With revPBE+D3(BJ), we obtain for the (110) surface of fluorite-type LaH2 in Fm-3m (5.9 Å film) a density of states within about 0.2 eV of the Fermi energy of 0.377 states/eV per atom.
With r2SCAN, we obtain for a (11-20)-oriented surface of WC-type molybdenum phosphide (9.6 Å thick film) a density of states within about 0.2 eV of the Fermi energy of 0.830 states/eV per atom.
With WC, we obtain for a (110)-oriented surface of Fe2CoPd in P4/mmm, #123 (7.8 Å thick film) a density of states within about 0.2 eV of the Fermi energy of 0.855 states/eV per atom, a spin polarisation of the electronic states near the Fermi level of -56.89 % and a largest on-site spin moment of 3.009 μ_B.
Calculations on a (0001)-oriented surface of corundum-type titanium(III) oxide in R-3c, #167 (9.3 Å thick film) with PBEsol yield a density of states within about 0.2 eV of the Fermi energy of 1.044 states/eV per atom.
Calculations on NbW in Cmmm with PBEsol yield a density of states within about 0.2 eV of the Fermi energy of 0.674 states/eV per atom and an average v_F of 7.025 10⁵ m/s.
With PBE+D3(BJ), we obtain for the (100) surface of Au3In in Pmmn (9.4 Å film) a density of states within about 0.2 eV of the Fermi energy of 0.411 states/eV per atom.
With PBEsol, we obtain for SrScSi4 in I-4m2 a density of states within about 0.2 eV of the Fermi energy of 0.388 states/eV per atom.
Calculations on a sheet of Hf3S5Te in Cm, #8 (thickness of 2 layers) with LDA (remark: doubtful) yield a density of states within about 0.2 eV of the Fermi energy of 0.122 states/eV per atom.
Calculations on a (010)-oriented surface of TaNb2CN2 in Imm2, #44 (4.4 Å thick film) with r2SCAN yield a density of states within about 0.2 eV of the Fermi energy of 0.319 states/eV per atom.
Calculations on the (110) surface of Mo in Im-3m (6.7 Å film) with r2SCAN+D3(BJ)-ATM+SOC yield a density of states within about 0.2 eV of the Fermi energy of 0.901 states/eV per atom.
With LDA, we obtain for a sheet of black arsenic (thickness of 4 layers) a density of states within about 0.2 eV of the Fermi energy of 0.069 states/eV per atom.
Calculations on a (100)-oriented surface of Co2HfSi2 in I4/mmm, #139 (7.4 Å thick film) with PBE yield a density of states within about 0.2 eV of the Fermi energy of 0.960 states/eV per atom.
With r2SCAN, we obtain for the (100) surface of Hf4ZrC5 in C2/m (4.7 Å film) a density of states within about 0.2 eV of the Fermi energy of 0.798 states/eV per atom.
Calculations on a (100) film of WP (about 8 Å thick) with WC yield a density of states within about 0.2 eV of the Fermi energy of 0.535 states/eV per atom.
With revPBE, we obtain for CsMn2P2 in I4/mmm, #139 a density of states within about 0.2 eV of the Fermi energy of 0.607 states/eV per atom, a spin polarisation of the electronic states near the Fermi level of -66.11 % and a largest on-site spin moment of 1.841 μ_B. In experiments on it, the ordered moment is 2.94 μB (for Mn, 3.5 K, neutron powder diffraction).
Calculations on Pt3Au2Ag in Amm2, #38 with r2SCAN+D3(BJ) yield a density of states within about 0.2 eV of the Fermi energy of 0.423 states/eV per atom.
With rev-vdW-DF2, we obtain for a (100)-oriented surface of SnPb2CGe2 in I-4m2, #119 (4.2 Å thick film) (remark: doubtful) a density of states within about 0.2 eV of the Fermi energy of 0.084 states/eV per atom.
Calculations on a (110)-oriented surface of CsCl-type SiRu in Pm-3m, #221 (6.2 Å thick film) with RPBE yield a density of states within about 0.2 eV of the Fermi energy of 0.521 states/eV per atom.
Calculations on a (010)-oriented surface of TiNbO4 in Cmmm, #65 (10.2 Å thick film) with WC yield a density of states within about 0.2 eV of the Fermi energy of 0.581 states/eV per atom.
Calculations on a (101)-oriented surface of Ni2TlSe2 in I4/mmm, #139 (11.0 Å thick film) with PBE yield a density of states within about 0.2 eV of the Fermi energy of 0.832 states/eV per atom.
Calculations on a (100)-oriented surface of Li3In in I4/mmm, #139 (8.4 Å thick film) with vdW-DF-cx yield a density of states within about 0.2 eV of the Fermi energy of 0.444 states/eV per atom.
Calculations on CoNiB in Ima2 with r2SCAN yield a density of states within about 0.2 eV of the Fermi energy of 0.733 states/eV per atom, a spin polarisation of the electronic states near the Fermi level of -50.72 % and a largest on-site spin moment of 1.270 μ_B.
With optB88-vdW, we obtain for SrLa in P-6m2, #187 a density of states within about 0.2 eV of the Fermi energy of 1.647 states/eV per atom and an average v_F of 2.338 10⁵ m/s.
With r2SCAN, we obtain for a (110)-oriented surface of CsCl-type cobalt aluminide (8.0 Å thick film) a density of states within about 0.2 eV of the Fermi energy of 0.597 states/eV per atom.